First-principles data

HSE06 predicts that V3Se4 (P-1) (+2.25% uniaxial strain along [100]) (remark: doubtful) has a largest spin moment on one atom of 1.938 μB.
HSE06 predicts that MnNiF6 (R-3) has a largest spin moment on one atom of 2.701 μB.
PBE gives B6Co13Fe8Zr2 (Fm-3m, cubic) a largest spin moment on one atom of 1.710 μB.
HISS gives F6IrNa2 (P-31m, trigonal) a largest spin moment on one atom of 0.657 μB.
EV93 gives NiO6PtSr3 (R-3c, rhombohedral) a largest spin moment on one atom of 1.544 μB.
r2SCAN-L predicts that Cd2MnN4P (Amm2, orthorhombic) (in the Zn2MnPN4 lattice) has a largest spin moment on one atom of 3.265 μB.
PBEsol+U gives Ca3MnNiO6 (R-3c, rhombohedral) (-2.4% equibiaxial strain in (11-20)) (remark: not the ground state) a largest spin moment on one atom of 3.005 μB. In the lab, unstrained Ca3MnNiO6 (R-3c) shows an ordered moment of 2.2 μB (for Mn, neutron powder diffraction).
r2SCAN predicts that F3InV (Pm-3m, cubic) has a largest spin moment on one atom of 2.671 μB and a median energy of the optical transitions of 6.171 eV.
AM05 gives K2NiF4-type F4NiRb2 (magnetic configuration: parallel) a largest spin moment on one atom of 1.653 μB.
PBEsol gives MnS (P42/mnm, tetragonal) (at 7.5 gigapascals) a largest spin moment on one atom of 2.949 μB. Measurements on MnS (α, Fm-3m) at ambient pressure find an ordered moment of 5 μB (for Mn, low temperature, neutron diffraction).
PBE+U predicts that Ba3MnO9Ti2 (P63/mmc, hexagonal) has a largest spin moment on one atom of 3.140 μB.
rVV10 gives OsS2Br12 (C2/m) (at 1 GPa) a largest spin moment on one atom of 1.198 μB.
HSE06+D3 gives C16H28CuN2O2 (C2/c, monoclinic) a largest spin moment on one atom of 0.692 μB.
PBEsol predicts that K2NiPbO4 (P2/m) (spins alternating (001) planes) has a largest spin moment on one atom of 1.546 μB and an energy relative to the ferromagnetic start of -1.26 meV per Ni atom.
HSE06 gives C8H28F10N4O2Ti2 (P21/c, monoclinic) (at 2.5 gigapascals) (remark: not the ground state) a largest spin moment on one atom of 0.877 μB.
PBEsol gives Ba2MnNPt (P4/mmm, tetragonal) (at 4 gigapascals) (remark: doubtful: differences from other cells or methods may come from unequal k-meshes, smearings or other settings) a largest spin moment on one atom of 2.753 μB.
HSE06 gives CrF6Li2Na (R-3, rhombohedral) a largest spin moment on one atom of 2.863 μB.
HSE06 predicts that CaF6InV (P312, trigonal) has a largest spin moment on one atom of 1.867 μB.
WC gives MnO6PbW (P312, trigonal) (in the BaMnWO6 lattice) a largest spin moment on one atom of 2.686 μB.
TASK gives Cl6MnTi (R-3, rhombohedral) a largest spin moment on one atom of 4.534 μB.
r2SCAN gives Rb2MnF6 (P63mc) (spins alternating (0001) planes) a largest spin moment on one atom of 2.781 μB and an energy relative to the ferromagnetic start of 0.16 meV per Mn atom.
MS-B86bl predicts that Rh5Co (P2/m) (spins parallel) has a largest spin moment on one atom of 1.905 μB.
HSE06 gives HO2Tb (P21/m, monoclinic) a largest spin moment on one atom of 5.888 μB. In experiments on HO2Tb (P21/m), the ordered moment is 8.02 μB (for Tb, at 4.2 K, by neutron diffraction, on a powder).
optB88-vdW predicts that Ag2MnS4Sn (I-4, tetragonal) has a largest spin moment on one atom of 4.111 μB.
HSE06 predicts that FeO3Tl (R-3, rhombohedral) (under +2.25% shear between [1-100] and [11-20]) has a largest spin moment on one atom of 2.873 μB.
r2SCAN+D4 gives C10H24Cu2N4O8 (P-1, triclinic) (remark: not the ground state) a largest spin moment on one atom of 0.639 μB.
r2SCAN-L gives MnNiO8Sb2 (Cmmm, orthorhombic) a largest spin moment on one atom of 2.726 μB.
PBE gives W3NiB3 (Cmcm) a largest spin moment on one atom of 0.000 μB.
HSE06 gives BaFeLaO6Ta (I-4, tetragonal) (remark: doubtful: the run may have ended in a false, metastable or unconverged electronic or spin state) a largest spin moment on one atom of 3.708 μB.
HSE06 predicts that Ba2MnO6Te (I4/mmm, tetragonal) (remark: not the ground state) has a largest spin moment on one atom of 4.419 μB. As measured, Ba2MnO6Te (Fm-3m) has an ordered moment of 4.34 μB (for Mn, 2.1 K, neutron powder diffraction).
PBEsol predicts that F5MgV (C2/c, monoclinic) has a largest spin moment on one atom of 1.862 μB.
HISS predicts that Ag2GeNiSe4 (I-4, tetragonal) (ferromagnetic (110) planes stacked antiferromagnetically) has a largest spin moment on one atom of 1.611 μB.